titanium dichloride (P-3m1, #164); PBE+D3(BJ); lattice parameter a 3.244 Å; lattice parameter c 6.259 Å; density 3.458 g/cm3; mean NN distance 2.461 Å; shortest Cl–X distance (X in the first shell) 2.461 Å; largest Cl–ligand distance in the first coordination shell 2.461 Å; vs measured: a = 3.561, c = 5.875 Å, density = 3.13 g/cm³ (C6)
HfZrSe2Te2 (P2/m, #10), uniaxially strained by -2.4% along [001]; r2SCAN+D3(BJ); lattice parameter a 6.608 Å; unit cell dimension b 3.894 Å; lattice parameter c 6.531 Å; density 6.761 g/cm3; mean NN distance 2.734 Å; shortest Te–X distance (X in the first shell) 2.875 Å
calcite-type vanadium borate (R-3c, #167); PBE+U; lattice parameter a 4.687 Å; lattice parameter c 14.84 Å; vs measured: a = 4.573, c = 14.32 Å (diffraction)
WMoSe3Te, freestanding sheet; DFT (PBEsol); lattice parameter a 3.322 Å; unit cell dimension b 5.747 Å; mean NN distance 2.549 Å; thickness t measured between outermost atomic centres 3.544 Å
MgBi2TiO6 (R-3, #148), (0001) plane strained biaxially by +1.5%; DFT (PBEsol); lattice parameter a 5.720 Å; lattice parameter c 13.24 Å; density 7.785 g/cm3; mean NN distance 2.072 Å; shortest Ti–X distance (X in the first shell) 1.971 Å; largest Ti–ligand distance in the first coordination shell 1.971 Å
manganese silicon nitride (Pna2_1, #33), (010) plane strained biaxially by -1%; r2SCAN meta-GGA; lattice parameter a 5.184 Å; unit cell dimension b 6.506 Å; lattice parameter c 5.024 Å; density 4.353 g/cm3; mean NN distance 1.824 Å; shortest N–X distance (X in the first shell) 1.731 Å; vs measured: MnSiN2 (orthorhombic wurtzite-derived (beta-NaFeO2 type), Pna21): a = 5.266, b = 6.519, c = 5.073 Å (295 K, Pna21 setting, synchrotron powder XRD, on the paper's own axes); unstrained MnSiN2 (β-NaFeO2 type, Pna21): density = 4.22 g/cm³ (directly measured, not X-ray)
NaV6Cu2O12 (P-3, #147); PBE+U; lattice parameter a 9.396 Å; lattice parameter c 3.082 Å
HfTiSi2O8 (I-4m2), -2.4% biaxial strain in the (001) plane; DFT (PBE); lattice parameter a 6.344 Å; lattice parameter c 6.079 Å; density 5.573 g/cm3; mean NN distance 1.694 Å; shortest Hf–X distance (X in the first shell) 2.036 Å; largest Hf–ligand distance in the first coordination shell 2.300 Å
WSSe (P-6m2, #187), (0001) plane strained biaxially by -0.8%; PBE+D3(BJ); lattice parameter a 3.187 Å; lattice parameter c 24.99 Å; density 8.909 g/cm3; mean NN distance 2.457 Å; shortest W–X distance (X in the first shell) 2.407 Å; largest W–ligand distance in the first coordination shell 2.525 Å
BaSrTi2O6 (Imm2); DFT (PBEsol); lattice parameter a 5.581 Å; unit cell dimension b 7.845 Å; lattice parameter c 5.595 Å; density 5.649 g/cm3; mean NN distance 2.062 Å; shortest Ba–X distance (X in the first shell) 2.736 Å
Ge2N2O (Cmc2_1, #36), uniaxially strained by -1% along [001]; r2SCAN meta-GGA; lattice parameter a 9.355 Å; unit cell dimension b 5.785 Å; lattice parameter c 5.079 Å; density 4.574 g/cm3; mean NN distance 1.785 Å; shortest N–X distance (X in the first shell) 1.819 Å; vs measured: Ge2N2O (Cmc21): a = 9.312, b = 5.755, c = 5.105 Å (diffraction, on the paper's own axes)
GaAlAsSb (Pmm2, #25); DFT (PBEsol); lattice parameter a 4.179 Å; unit cell dimension b 4.179 Å; lattice parameter c 5.913 Å; density 4.718 g/cm3; mean NN distance 2.526 Å
Sr3MnSnO6 (R-3c, #167); PBE+U; lattice parameter a 9.963 Å; lattice parameter c 11.48 Å
Zr3TiO6Se2 (Pm, #6); r2SCAN meta-GGA; lattice parameter a 5.796 Å; unit cell dimension b 3.535 Å; lattice parameter c 8.895 Å; density 5.247 g/cm3; mean NN distance 2.103 Å; cell angle beta (conventional cell) 92.16 deg
tantalum pentoxide (Pmm2, #25), uniaxially strained by +0.8% along [010]; DFT (PBE); lattice parameter a 3.868 Å; unit cell dimension b 7.476 Å; lattice parameter c 6.210 Å; density 8.173 g/cm3; mean NN distance 1.951 Å; shortest O–X distance (X in the first shell) 1.926 Å; vs measured: unstrained Ta2O5 (α, tetragonal): density = 8.37 g/cm³
Pd3Ag3Sn2 (Pmm2, #25), (100) plane strained biaxially by -1.6%; r2SCAN meta-GGA; lattice parameter a 4.781 Å; unit cell dimension b 5.765 Å; lattice parameter c 4.934 Å; density 10.75 g/cm3; mean NN distance 2.801 Å; shortest Ag–X distance (X in the first shell) 2.774 Å
ZrMoSi4 (P2, #3), (010) plane strained biaxially by +1.6%; r2SCAN meta-GGA; lattice parameter a 4.893 Å; unit cell dimension b 6.585 Å; lattice parameter c 8.515 Å; density 5.439 g/cm3; mean NN distance 2.566 Å; shortest Zr–X distance (X in the first shell) 2.638 Å
WMoSe2Te2 (P-6m2, #187), (0001) plane strained biaxially by +1%; r2SCAN+D3(BJ); lattice parameter a 3.450 Å; lattice parameter c 13.49 Å; density 8.272 g/cm3; mean NN distance 2.635 Å; shortest W–X distance (X in the first shell) 2.708 Å; largest W–ligand distance in the first coordination shell 2.708 Å
BaSr2Sn3O9 (P4/mmm, #123); DFT (PBEsol); lattice parameter a 4.084 Å; lattice parameter c 12.25 Å; density 6.604 g/cm3; mean NN distance 2.205 Å; shortest Sr–X distance (X in the first shell) 2.861 Å; largest Sr–ligand distance in the first coordination shell 2.888 Å
Pt2GeSi (Pmn2_1, #31); DFT (PBE); lattice parameter a 3.655 Å; unit cell dimension b 5.801 Å; lattice parameter c 6.082 Å; density 12.64 g/cm3; mean NN distance 2.480 Å; shortest Ge–X distance (X in the first shell) 2.523 Å
titanium monoselenide (P6_3/mmc, #194), (0001) plane strained biaxially by +1.2%; DFT (PBEsol); lattice parameter a 3.398 Å; lattice parameter c 6.695 Å; density 6.293 g/cm3; mean NN distance 2.579 Å; shortest Ti–X distance (X in the first shell) 2.579 Å; largest Ti–ligand distance in the first coordination shell 2.579 Å; vs measured: unstrained TiSe (NiAs type, P63/mmc): a = 3.575 Å
orthorhombic Ba2SiO4 (Pnma), -1.5% biaxial strain in the (010) plane; DFT (PBEsol); lattice parameter a 7.345 Å; unit cell dimension b 5.829 Å; lattice parameter c 10.04 Å; density 5.666 g/cm3; mean NN distance 1.915 Å; shortest Ba–X distance (X in the first shell) 2.550 Å; vs measured: Ba2SiO4 (Pnma): a = 7.507, b = 5.811, c = 10.22 Å (powder XRD, on the paper's own axes); unstrained Ba2SiO4 (Pnma): density = 5.4 g/cm³
Ti2W5 (Fmmm, #69), uniaxially strained by +1.5% along [001]; DFT (PBEsol); lattice parameter a 3.132 Å; unit cell dimension b 4.465 Å; lattice parameter c 31.59 Å; density 15.26 g/cm3; mean NN distance 2.727 Å; shortest W–X distance (X in the first shell) 2.727 Å
Ta2Nb2CN3 (P3m1, #156), (0001) plane strained biaxially by +1.5%; DFT (PBE); lattice parameter a 3.051 Å; lattice parameter c 11.01 Å; density 11.26 g/cm3; mean NN distance 2.214 Å; shortest Ta–X distance (X in the first shell) 2.204 Å; largest Ta–ligand distance in the first coordination shell 2.273 Å
TlSnF3 (Pm-3m), at 4.5 GPa; DFT (PBEsol); lattice parameter a 4.508 Å; density 6.891 g/cm3; mean NN distance 2.441 Å; shortest Sn–X distance (X in the first shell) 2.254 Å; largest Sn–ligand distance in the first coordination shell 2.254 Å; ΔV/V -7.962 %
Ag5HgSbO6 (P-31c, #163), (11-20) plane strained biaxially by -3.6%; DFT (PBE); lattice parameter a 5.942 Å; lattice parameter c 12.03 Å; density 8.308 g/cm3; mean NN distance 2.106 Å; shortest Sb–X distance (X in the first shell) 2.017 Å; largest Sb–ligand distance in the first coordination shell 2.045 Å
InAlO3 (R3c), -2% biaxial strain in the (0001) plane; DFT (PBE); lattice parameter a 5.095 Å; lattice parameter c 13.71 Å; density 6.137 g/cm3; mean NN distance 1.930 Å; shortest In–X distance (X in the first shell) 2.105 Å; largest In–ligand distance in the first coordination shell 2.283 Å
Pt6Ge2Si (P-62m), +1% uniaxial strain along [1-100]; DFT-LDA; lattice parameter a 6.629 Å; lattice parameter c 3.507 Å; density 16.84 g/cm3; mean NN distance 2.461 Å; shortest Ge–X distance (X in the first shell) 2.432 Å; largest Ge–ligand distance in the first coordination shell 2.727 Å
ZrAg5Sn2 (Pmm2, #25); r2SCAN meta-GGA; lattice parameter a 4.706 Å; unit cell dimension b 5.931 Å; lattice parameter c 5.630 Å; density 9.172 g/cm3; mean NN distance 2.929 Å
FeCoPtNi (Pmmm, #47); DFT (PBEsol); lattice parameter a 3.588 Å; unit cell dimension b 3.606 Å; lattice parameter c 3.682 Å; density 12.84 g/cm3; mean NN distance 2.544 Å; shortest Co–X distance (X in the first shell) 2.544 Å
Li2EuNb2O7 (Cmcm, #63); PBE+U; lattice parameter a 18.31 Å; unit cell dimension b 5.667 Å; lattice parameter c 5.651 Å
strontium chromium rhenium oxide (Fm-3m, #225), (111) plane strained biaxially by +3%; DFT (PBE) (remark: doubtful); lattice parameter a 7.971 Å; density 6.694 g/cm3; mean NN distance 2.145 Å; shortest O–X distance (X in the first shell) 1.989 Å; largest O–ligand distance in the first coordination shell 1.996 Å; ε_⊥ (normal to the (111) plane) -2.268 %; vs measured: unstrained Sr2CrReO6 (Fm-3m): a = 7.815 Å (powder, X-ray diffraction)